{"formula": "indium gallium arsenide (InGa3As4)", "sg": "P3m1, trigonal", "case": "neutral vacant indium site (Va(In)), supercell of 32 atoms", "xc": "PBEsol+D3", "calculated gap between filled and empty levels [eV]": 0.000}
{"formula": "intermetallic CrCo4 (001) surface", "sg": "I4/m, tetragonal", "case": "5.2 Å thick", "xc": "PET-OMat-S (machine-learned potential)", "surface energy [J/m²]": 2.72}
{"formula": "barium manganese iridium arsenide (BaMnIrAs2)", "sg": "I-4m2, tetragonal", "case": "(100)-oriented surface, 5.9 Å thick", "xc": "r2SCAN", "remark": "not the ground state", "magnetic moment [μB per atom]": 0.80}
{"formula": "intermetallic La4RhIn", "sg": "C2/c, monoclinic", "case": "substitutional mercury impurity at the indium site (Hg(In)), 1 out of 4", "xc": "PBEsol", "density of states within about 0.4 eV of the Fermi level [states/eV per atom]": 1.066}
{"formula": "aluminum indium nitride (Al3InN4)", "sg": "Pm-3m, cubic", "xc": "HSE06", "density [g/cm³]": 5.488, "mean distance to the nearest neighbour [Å]": 2.120, "lattice constant a [Å]": 4.239, "mean distance from In to its 6 nearest neighbours [Å]": 2.120, "mean distance from Al to its 6 nearest neighbours [Å]": 2.120}
{"formula": "Ag2TeI4 (100) surface", "sg": "I4/m, tetragonal", "case": "12.0 Å thick", "xc": "SCAN+rVV10", "electron affinity [eV]": 5.06}
{"formula": "hafnium palladium arsenide (Hf6PdAs2)", "sg": "P31m, trigonal", "xc": "LDA", "density of states within about 0.4 eV of the Fermi level [states/eV per atom]": 0.645}
{"formula": "cadmium sulfide (CdS)", "sg": "P4_2/mnm, tetragonal", "case": "(101)-oriented surface, 10.7 Å thick", "xc": "HISS", "calculated band gap [eV]": 3.03, "measured": "bulk CdS (P63mc): band gap = 2.42 eV"}
{"formula": "Ga3In3Se5Te", "sg": "P3m1, trigonal", "xc": "HSE06+D3(BJ)", "calculated widest gap near the Fermi level [eV]": 1.072, "calculated gap between filled and empty levels [eV]": 1.072}
{"formula": "MnZn2PN4", "sg": "Fmm2, orthorhombic", "case": "substitutional indium impurity at the zinc site (In(Zn)), 1 out of 8", "xc": "SOGGA", "remark": "doubtful", "net spin moment of the cell [μB]": 0.001, "largest spin moment on one atom [μB]": 3.709}
{"formula": "BaCu4P2", "sg": "C2/m", "case": "(110) surface, 7.6 Å film", "xc": "r2SCAN+SOC", "surface energy [J/m²]": 0.87}
{"formula": "intermetallic Zr6CoIn2", "sg": "P-62m, hexagonal", "xc": "HSE06", "formation energy [eV per atom]": -0.24}
{"formula": "intermetallic Zr4Co (010) surface", "sg": "Ibam, orthorhombic", "case": "18.9 Å thick", "xc": "HSE06", "density of states within about 0.2 eV of the Fermi level [states/eV per atom]": 0.702}
{"formula": "ScSeCl", "case": "neutral Sc vacancy in a sheet, 36-atom cell", "xc": "r2SCAN", "net spin moment of the cell [μB]": 1, "largest spin moment on one atom [μB]": 0.504}
{"formula": "titanium palladium silicide (Ti2PdSi2)", "sg": "C2/m, monoclinic", "case": "neutral palladium antisite on the titanium site (Pd(Ti)) (site 1 of 2), supercell of 30 atoms", "xc": "r2SCAN", "mean outward shift of the defect site's first shell of neighbours [Å]": -0.013, "largest shift of a host atom [Å]": 0.074}
{"formula": "Ba4SbS2", "sg": "Cmcm, orthorhombic", "xc": "PET-OMat-S (machine-learned potential)", "formation energy [eV per atom]": -1.52}
{"formula": "iron aluminum silicide (FeAl3Si2)", "sg": "I4cm, tetragonal", "case": "substitutional manganese impurity at the iron site (Mn(Fe)), 1 out of 4", "xc": "r2SCAN", "substitution energy [eV]": 0.15}
{"formula": "Mo8P5", "sg": "Pm", "case": "neutral Mo vacancy (site 5 of 8), 26-atom cell", "xc": "SG4", "density of states within about 0.4 eV of the Fermi level [states/eV per atom]": 0.600}
{"formula": "Sc8C3NS3", "sg": "R-3m, rhombohedral", "case": "neutral sulfur interstitial (S(i)), supercell of 30 atoms", "xc": "r2SCAN", "largest shift of a host atom [Å]": 0.032}
{"formula": "SrSiV2O8 (10-10) surface", "sg": "P-3, trigonal", "case": "9.2 Å thick", "xc": "HSE06", "ionization energy [eV]": 9.39}
{"formula": "magnesium scandium manganese oxide (MgSc2MnO6)", "sg": "R-3, rhombohedral", "case": "(11-20)-oriented surface, 10.5 Å thick", "xc": "r2SCAN+rVV10", "ionization energy [eV]": 5.98}
{"formula": "Sc4GeN3", "sg": "P6_3/mmc, hexagonal", "case": "substitutional lead impurity at the germanium site (Pb(Ge)), 1 out of 6", "xc": "r2SCAN", "lattice constant a [Å]": 3.219, "lattice constant c [Å]": 24.05, "mean distance from the doped site to its 12 nearest neighbours [Å]": 3.099, "change in volume per atom [%]": 1.261}
{"formula": "Sr2Ta2O7", "sg": "C2/m", "case": "(110) surface, 16.7 Å film", "xc": "HSE12s+SOC", "calculated band gap [eV]": 5.71, "measured": "bulk Sr2Ta2O7 (Cmcm): band gap = 4.6 eV (powder)"}
{"formula": "intermetallic Hf2Pd3Ag", "sg": "P4mm, tetragonal", "case": "neutral carbon in an interstitial position (C(i)), supercell of 24 atoms", "xc": "HSE06", "density of states within about 0.4 eV of the Fermi level [states/eV per atom]": 0.241}